DFT results

HSE06 hybrid DFT predicts that AgZn2AlTe4 in I-4 has a calculated least direct gap of 1.90 eV and a calculated band gap with spin-orbit coupling of 1.64 eV. r2SCAN meta-GGA gives Lu2Cu3Ga5 in No. 115 a formation energy of -0.4 eV per atom. r2SCAN meta-GGA predicts that Fe3Rh4Si in I4/mmm has a magnetic moment of 1.6 μB per atom. r2SCAN meta-GGA predicts that Cu4FeS4 in No. 121 has a largest atomic moment of 3.21 μB, a magnetisation of 0.31 T, a size of the spin polarisation at Fermi level of 100 % and a lead of parallel spins over the best other order of 50 meV per magnetic atom. HSE06 with spin-orbit coupling where it matters, at 300 K predicts that thortveitite-type In2Ge2O7 in No. 12 has a density-of-states mass of the electrons in HSE06 of 0.28 mₑ. r2SCAN meta-GGA gives Sc2IrO6 in No. 150 a volume of 12 Å³ per atom. DFT (PBEsol) gives the Hf3SnC (011) surface in No. 63 a work function of 3.8 eV. a search for surface states (r²SCAN) gives half-Heusler ScPtSb in F-43m (remark: may differ on a face or cut of like energy) a calculated reach of empty surface states into the gap of 0.48 eV, a calculated reach of filled surface states into the gap of 0.11 eV and a calculated part of the gap that surface states fill of 0.58 eV. r²SCAN+rVV10 predicts that Ca4BiO(BO3)3 in No. 8 has a volume of 13 Å³ per atom. r²SCAN+rVV10 predicts that the (10-11) surface of TiMnAs in P-62m has a surface energy of 1.9 J/m². HSEsol gives Ag32Zr8OSe31 in No. 8 a calculated band gap of 1.7 eV. r2SCAN meta-GGA gives Mn5Al2Ge in I4/mmm a volume of 14 Å³ per atom. r2SCAN meta-GGA predicts that Sr2SmNbO6 in No. 14 has an energy of the cheapest swap of two unlike atoms of 0.72 eV. r2SCAN meta-GGA predicts that Mg3Ti9O20 in No. 8 has an elongation of the equilibrium shape of 1.1, a flatness of the equilibrium shape of 1.05, a share of the equilibrium shape on its main form of face of 48 %, a mean surface energy of the equilibrium shape of 0.937 J/m², a formation energy of a 5 nm particle of -3.178 eV per atom and a sphericity of the equilibrium shape of 0.87. G0W0 with spin-orbit coupling gives Al2Te2S in No. 59 a calculated band gap of 3.0 eV. G0W0 with the Bethe-Salpeter equation (from r²SCAN) predicts that MgPtO3 in No. 148 (remark: estimated for the indirect exciton, with the direct one at 3.02 eV) has a calculated optical gap by G0W0 and the Bethe-Salpeter equation of 2.90 eV. r²SCAN+rVV10 gives Cs3AgSe2 in No. 167 a shear modulus of 4 GPa and a Young's modulus of 11 GPa. r2SCAN meta-GGA predicts that the Dy2Rh3Si5 (001) surface in No. 15 has an adsorption energy of H by r2SCAN of -0.34 eV, an adsorption energy of CO by r2SCAN of -1.53 eV and an adsorption energy of H less that of CO by r2SCAN of 1.19 eV. HSE06 hybrid DFT gives Ag2AlBSe4 in I-4 a complexity factor of the holes in HSE06 of 2.7, a hole mass in HSE06, in the lightest direction of 0.80 mₑ, a hole mass in HSE06, in the heaviest direction of 0.89 mₑ, a least vertical distance from the holes' band to the next, near its edge, in HSE06 of 0.26 eV, an assured complexity factor of the holes in HSE06 of 1.2 and an assured density-of-states mass of the holes in HSE06 of 0.81 mₑ. r2SCAN meta-GGA gives As2O5 in No. 19 a volume of 12 Å³ per atom. Experimentally, it has a volume of 12.07 Å³/atom (diffraction). r²SCAN+rVV10 gives CaZrBi in No. 139 a formation energy of -0.7 eV per atom. r2SCAN meta-GGA gives a dilute Ga solute in MoPt3Si4 in No. 62 a heat of solution of Ga of -0.69 eV, a heat of solution of Ga at saturation of 0.12 eV and a change of volume by one atom of Ga of 1.2 Å³. r²SCAN+rVV10 gives Ra3Sb4 in No. 43 a density of 6.47 g/cm³, an energy above competing phases of -31 meV/atom and a cohesive energy of 3.29 eV/atom. r²SCAN+rVV10 gives Zr3Ga3Al in C2/m a magnetic moment of 0.0 μB per atom. r2SCAN meta-GGA gives V6MnGe in No. 200 a magnetic moment of 0.0 μB per atom. r2SCAN meta-GGA gives the Pd4Ge (1-11) surface in No. 2 a work function of 4.9 eV. r2SCAN meta-GGA predicts that HoCu3Fe4O12 in No. 204 (remark: 4f moments left out) has a magnetic moment of 0.7 μB per atom. the study of a defect (r²SCAN+rVV10, against HSE06's band edges) gives Ge_N in C3H3O3N7 in No. 2 a defect's formation energy in mid-gap, under the growth that favours it of 3.04 eV. r²SCAN+rVV10 predicts that PtTe in P42/m has a bulk modulus of 115 GPa. r²SCAN+U+rVV10 gives α-TeO2 a density of 6.06 g/cm³. In the lab, it shows a density of 5.9 g/cm³ (paratellurite, single crystal, 293 K). RPA, on RPBE's structures predicts that the rock-salt ScBi (100) surface (sites: 1) has an adsorption energy of H in the RPA of 0.69 eV, an adsorption energy of S in the RPA of -1.09 eV and an adsorption energy of H less that of S in the RPA of 1.78 eV. r2SCAN meta-GGA predicts that CsNbN2 in Fd-3m has a density of 4.79 g/cm³, an energy above competing phases of 9 meV/atom and a cohesive energy of 5.17 eV/atom.